Simulation summary

Task: estimate the DFT-PBE result for ScAu2 [I4/mmm] (remark: doubtful: it includes the strain energy of another functional's geometry).
Answer: energy of formation -0.8 eV per atom
As measured, ScAu2 (I4/mmm) has a formation enthalpy of -250.2 kJ/mol (high-temperature direct synthesis calorimetry).

Task: estimate the DFT-r2SCAN result for InAl2NAs2 [Imm2].
Answer: energy of formation -0.4 eV per atom

Q: What does PBE+U give for MgNi3Si2O8 [P-3m1]?
A: The energy of formation is -2.4 eV per atom.

Task: estimate the PBE+D3 result for GeSiAs2Cl2 [C2].
Answer: energy of formation -0.2 eV per atom